Simulation summary

## Al₇Sb (space group No. 187)
r2SCAN results
density of states within about 0.2 eV of the Fermi level: 0.460 states/eV per atom

## L12 Mn3Ge (space group Pm-3m)
LAK results
density of states within about 0.2 eV of the Fermi level: 1.014 states/eV per atom
mean Fermi velocity: 3.610 10⁵ m/s
spin polarisation near the Fermi level: -63.92 %
largest spin moment on one atom: 3.905 μB
measured: ordered moment = 0.87 μB (powder, for Mn, saturation magnetisation per Mn)

## α′-Ag₃In, +2.25% shear strain between [001] and [110]
r²SCAN-L results
density of states within about 0.2 eV of the Fermi level: 0.310 states/eV per atom
mean Fermi velocity: 11.96 10⁵ m/s
shear stress: 0.333 GPa

## CaCu₄In (space group No. 216)
WC results
density of states within about 0.2 eV of the Fermi level: 0.484 states/eV per atom

## La₆MnZnN₂ (space group No. 139), +2.4% biaxial strain in the (110) plane
HSE06 results
density of states within about 0.2 eV of the Fermi level: 0.566 states/eV per atom
spin polarisation near the Fermi level: -30.00 %
largest spin moment on one atom: 4.883 μB

## YPd₂ZnGa₂ (space group No. 164)
r²SCAN+SOC results
density of states within about 0.2 eV of the Fermi level: 0.392 states/eV per atom

## MnP-type PtGe, +1.5% biaxial strain in the (100) plane
vdW-DF2 results
density of states within about 0.2 eV of the Fermi level: 0.413 states/eV per atom
energy relative to the unstrained cell: 2.467 meV/atom
mean in-plane stress, positive in tension: 1.191 GPa

## CuSn₂Sb (space group No. 160)
r²SCAN+SOC results
density of states within about 0.2 eV of the Fermi level: 0.464 states/eV per atom

## EuAs2O4I (space group P4/mmm)
PBEsol results
density of states within about 0.2 eV of the Fermi level: 0.736 states/eV per atom
spin polarisation near the Fermi level: 86.84 %
largest spin moment on one atom: 6.136 μB

## Ir₂ZnGa (space group No. 225)
LDA results
density of states within about 0.2 eV of the Fermi level: 0.234 states/eV per atom
mean Fermi velocity: 9.882 10⁵ m/s

## LaB₂C₂ (space group No. 127)
PBEsol results
density of states within about 0.2 eV of the Fermi level: 0.198 states/eV per atom

## CuIn₂ (space group No. 225)
HSE06 results
density of states within about 0.2 eV of the Fermi level: 0.286 states/eV per atom
mean Fermi velocity: 15.29 10⁵ m/s

## Sr₂ScAlO₆ (space group No. 225), on the lattice of Sr2TiAlO6
PBEsol results
density of states within about 0.2 eV of the Fermi level: 0.790 states/eV per atom

## Ti₂Ag (space group No. 139), -2% uniaxial strain along [100]
PBEsol results
density of states within about 0.2 eV of the Fermi level: 0.805 states/eV per atom
mean Fermi velocity: 3.095 10⁵ m/s
energy relative to the unstrained cell: 2.275 meV/atom
uniaxial stress, positive in tension: -2.169 GPa

## Lu₂Mg (space group No. 194)
optB88-vdW results
density of states within about 0.2 eV of the Fermi level: 1.195 states/eV per atom

## YTiPdCu (space group No. 216)
r²SCAN+SOC results
remark: doubtful: the run may have ended in a false, metastable or unconverged electronic or spin state
density of states within about 0.2 eV of the Fermi level: 1.100 states/eV per atom
largest spin moment on one atom: 0.006 μB